As measured, Cu3SbS4 (I-42m) has a band gap of 0.74 eV (famatinite, 298 K) and a density of 4.687 g/cm³ (famatinite, 299 K, X-ray density). When famatinite Cu3SbS4 in I-42m is calculated with HSEsol, the computed minimum direct band gap is 0.77 eV, the computed energy gap including spin-orbit interaction is 0.76 eV, the ρ is 4.82 g/cm³ and the E_hull (compound itself excluded from the hull) is -32 meV per atom.
We ran r²SCAN on Na2Bi2MnTe5 in P2/m and found that its V/N is 32.7 Å3/atom.
When NpGa6 in P4/nbm is calculated with PBEsol, the energy to promote an f electron to empty band states (Hubbard-I limit) is 1.2 eV.
We ran r2SCAN+rVV10 on Tc2BaSb2 in I4/mmm, tetragonal and found that its ρ is 7.55 g/cm³, its E_hull (compound itself excluded from the hull) is 254 meV per atom, its cohesive energy (E_coh) is 4.52 eV per atom and its D(EF) is 0.55 per eV per atom.
We ran r²SCAN on W2Mg2Li2O9 in P-3c1, trigonal and found that its ρ is 6.11 g/cm³, its E_hull (compound itself excluded from the hull) is 34 meV per atom and its cohesive energy (E_coh) is 5.76 eV per atom.
When CuBiNdO4 in I4mm, tetragonal is calculated with vdW-DF3-opt2 (remark: 4f moments left out; the magnetic order is undecided), the magnetic moment per atom is 0.01 μB/atom.
When CrSO4 in C2/c is calculated with r2SCAN+U, the ρ is 3.29 g/cm³ and the E_hull (compound itself excluded from the hull) is 130 meV per atom.
We ran PBE on AlMnPt2 in I4/mmm, tetragonal and found that its ρ is 13.20 g/cm³, its E_hull (compound itself excluded from the hull) is 59 meV per atom, its cohesive energy (E_coh) is 5.30 eV per atom and its D(EF) is 0.29 per eV per atom.
We ran r²SCAN on MnU2 in P6/mmm, hexagonal and found that its magnetic moment per atom is 0.61 μB/atom.
When TaCuSr2O6 in I4/m, tetragonal is calculated with r²SCAN, the max. atomic moment is 1.03 μB, the magnetisation μ0M is 0.00 T and the min(E_non-FM) − EFM is -97 meV per magnetic atom.
We ran r²SCAN on BaLu2ZnO5 in I4/mcm and found that its V/N is 13.1 Å3/atom.
When CoY3Ge7 in Amm2, orthorhombic is calculated with r²SCAN, the ρ is 6.51 g/cm³, the cohesive energy (E_coh) is 4.58 eV per atom and the D(EF) is 0.32 per eV per atom.
We ran PBE on Mn2LaB2 in I4/mmm, tetragonal and found that its ρ is 6.24 g/cm³, its cohesive energy (E_coh) is 5.17 eV per atom and its D(EF) is 0.42 per eV per atom.
We ran r2SCAN+U+rVV10 on CoCa2O2Br2 in P3m1, trigonal and found that its V/N is 19.3 Å3/atom.
When ZrGeTe (P4/nmm) is measured, the volume is 21.42 Å³/atom (diffraction). We ran PBE on ZrGeTe in P4/nmm, tetragonal and found that its V/N is 22.0 Å3/atom.
When the (010) surface of Hf2Ti3Ni2Os3 in Immm (no spin) is calculated with r²SCAN, the γ_surf is 1.73 J m-2.
When Hg2CsBr5 in P2_1/m, monoclinic is calculated with PBE, the ρ is 4.80 g/cm³.
When Zr2InF9 in P321, trigonal is calculated with PBE, the magnetic moment per atom is 0.00 μB/atom.
When N2S3O·H2O in P1, triclinic is calculated with r2SCAN+D4, the V/N is 14.4 Å3/atom.
When NiLi3F5 in Cm, monoclinic is calculated with r2SCAN+U, the ρ is 3.40 g/cm³.
We ran r²SCAN on Al2ZnCu2Te5 in C2, monoclinic and found that its formation energy is -0.44 eV per atom.
When Hf2CuAl3 in R-3m is calculated with r²SCAN, the bulk elastic modulus is 134 GPa.
When Ni2O3 in R-3 is calculated with r2SCAN+rVV10, the magnetic moment per atom is 0.00 μB/atom.
We ran r²SCAN on Au3PtMg2 in P4/mmm, tetragonal and found that its ρ is 13.76 g/cm³, its E_hull (compound itself excluded from the hull) is 71 meV per atom, its cohesive energy (E_coh) is 3.73 eV per atom and its D(EF) is 0.32 per eV per atom.
When InGeTe3 in R-3, rhombohedral is calculated with r2SCAN+rVV10, the V/N is 31.8 Å3/atom.
We ran r2SCAN+U+rVV10 on CdMnCl4 in Fdd2 and found that its magnetic moment per atom is 0.00 μB/atom.
When PdCsBr3 in Ibam, orthorhombic is calculated with r2SCAN+rVV10, the magnetic moment per atom is 0.00 μB/atom.
When TiPbBa2O6 in Amm2, orthorhombic is calculated with HSE06, the magnetic moment per atom is 0.00 μB/atom.
We ran r²SCAN on K7Mn2O6Br3 in Cm and found that its magnetic moment per atom is 0.00 μB/atom.
When CaReO3 in Pnma is calculated with PBEsol, the V/N is 11.4 Å3/atom.
We ran r²SCAN on Cd8Cu9La2 in R-3m, rhombohedral and found that its ρ is 8.57 g/cm³, its cohesive energy (E_coh) is 2.81 eV per atom and its D(EF) is 0.40 per eV per atom.
We ran PBE on Fe2ZnN in P63/mmc and found that its magnetic moment per atom is 0.00 μB/atom.